First-principles data

We ran TASK on Föppl-structure LiO and found that its theoretical band gap is 3.35 eV. Measurements on it find an optical gap of 3.0 eV (powder, 295 K, UV/Vis diffuse reflectance).
When GaAl5N5P (No. 156) (biaxially strained by +3% in the (0001) plane, cell otherwise fixed) is calculated with WC, the theoretical band gap is 0.00 eV.
We ran PET-OMat-S (machine-learned potential) on BeCd2Te3 (No. 9) and found that its lowest optical phonon frequency at Γ (imaginary shown as negative) is 35.31 cm-1.
We ran GW (G0W0@PBEsol) on FeGa (No. 221) (remark: doubtful: the result may owe much to the strain of another method's geometry) and found that its D(E) averaged from about 0.2 eV below to about 0.2 eV above E_F is 1.260 states/eV per atom.
We ran DFT (PBEsol) on NiWF6 (R-3) (remark: doubtful: the gap is so narrow that the bands may be crossed or inverted) and found that its theoretical min. direct gap is 0.090 eV.
When Mg2Pd3Ga (No. 164) is calculated with LDA (VWN), the theoretical band gap is 0.00 eV.
We ran rVV10 on SnSe (Fmm2) (at 1 GPa) and found that its atomic volume is 29.0 Å³ per atom. In the lab, SnSe (Fm-3m) at ambient pressure shows a volume of 27.27 Å³/atom (diffraction).
When GaAlB2N4 (No. 8) is calculated with HSE06 hybrid DFT, the theoretical band gap is 4.17 eV.
When PbHg2ZnTe4 (Pmm2) is calculated with optB88-vdW, the atomic volume is 38.0 Å³ per atom.
When AlGe2Sb (No. 122) is calculated with DFT (PBEsol), the θ_D from the mean sound velocity is 296.9 K.
When KAgF2 (No. 194) is calculated with LDA (VWN), the electron band mass is 0.54 mₑ.
We ran PET-OMat-S (machine-learned potential) on Cd2Ag3 (Immm) (-4.5% uniaxial strain along [001], other dimensions held) and found that its energy relative to the unstrained structure is 15.30 meV atom⁻¹ and its uniaxial stress (+ tensile, − compressive) is -6.277 GPa.
We ran PET-OMat-S (machine-learned potential) on BaPdO3 (R-3) (remark: without LO-TO splitting) and found that its highest phonon wavenumber at q = 0 (without LO–TO splitting) is 607 cm-1.
We ran HSE06 hybrid DFT on Sc2PN (No. 123) (pressurized to 1.5 GPa) and found that its atomic volume is 15.0 Å³ per atom.
We ran DFT (PBEsol) on SrHfAs2O8 (No. 164) and found that its hole effective mass m_h* harmonically averaged over directions is 2.272 mₑ, its shear modulus (VRH average) is 36.82 GPa, its Young's modulus E in the Hill approximation is 94.46 GPa, its elastic constant C11 is 156.4 GPa and its elastic constant C12 is 78.55 GPa.
We ran AM05 on Ga3Al2AsSb4 (No. 44) (ε_[010] = -1.5%, uniaxial) and found that its theoretical band gap is 0.25 eV.
When Ba2HgO3 (No. 166) is calculated with PET-OMat-S+D3(BJ) (machine-learned potential), the bulk modulus is 57 GPa.
When CuPt-ordered GaAlAs2 ((0001) in-plane biaxial strain of +1.5%) is calculated with r2SCAN meta-GGA, the atomic volume is 23.4 Å³ per atom.
We ran r2SCAN meta-GGA on Sr2SnAgN (No. 123) and found that its D_calc is 5.562 g/cm³, its average nearest-neighbor distance ⟨d_NN⟩ is 2.642 Å, its lattice constant a is 5.252 Å, its cell length c is 4.502 Å and its mean bond length between the Sn site and its 2 nearest neighbours is 2.251 Å.
We ran WC on Cd2MnS3 (No. 186) ((11-20) in-plane biaxial strain of +1%) (remark: not the ground state) and found that its total magnetic moment per atom is 0.83 μB per atom.
We ran DFT (PBEsol) on CdSnSe2 (No. 123) (lattice parameters set to CdHgSe2 values) (remark: without LO-TO splitting) and found that its highest phonon wavenumber at q = 0 (without LO–TO splitting) is 160 cm-1.
When NbCo2B2 (No. 69) is calculated with PBEsol+DMFT, the largest long-lived d-shell local moment in the paramagnetic state is 0.123 Bohr magnetons, the maximum instantaneous local moment of a d shell is 1.681 Bohr magnetons and the quasiparticle mass enhancement is 1.246.
When Y2Ru2Zn (No. 71) is calculated with MACE-MPA-0 (machine-learned potential), the bulk modulus is 99 GPa.
We ran HSE12 on cubic BaSnO3 (No. 221) and found that its theoretical band gap is 3.22 eV. As measured, BaSnO3 (Pm-3m) has a band gap of 2.95 eV (cubic perovskite, single crystal, optical transmission).
When TaNb2Mo2Rh (No. 107) is calculated with N12, the atomic volume is 16.2 Å³ per atom.
We ran DFT-LDA on NaAgCdGeSe4 (No. 82) (ε_[100] = +1%, uniaxial) and found that its theoretical min. direct gap is 0.665 eV.
When Al5N2P3 (No. 160) (ε_[11-20] = -1.6%, uniaxial) is calculated with HISS, the atomic volume is 15.8 Å³ per atom.
When Lu5C (R-3m) is calculated with SG4, the atomic volume is 24.2 Å³ per atom.
When SrSnHgO2Br2 (No. 8) is calculated with DFT (PBEsol), the atomic volume is 22.3 Å³ per atom.
We ran DFT (PBEsol) on NaPbTlBr6 (No. 149) and found that its hole effective mass m_h* harmonically averaged over directions is 1.661 mₑ, its shear modulus (VRH average) is 4.70 GPa, its Young's modulus E in the Hill approximation is 12.77 GPa, its elastic constant C11 is 24.94 GPa and its elastic constant C12 is 15.74 GPa.
We ran HSEsol on CaCdGe (No. 129) (remark: without LO-TO splitting) and found that its highest phonon wavenumber at q = 0 (without LO–TO splitting) is 191 cm-1.
When ScW5 (No. 65) is calculated with r2SCAN meta-GGA, the D_calc is 16.28 g/cm³, the average nearest-neighbor distance ⟨d_NN⟩ is 2.726 Å, the lattice constant a is 4.486 Å, the unit-cell parameter b is 9.680 Å, the cell length c is 4.528 Å and the mean radius of the first coordination shell around the tungsten site is 2.901 Å.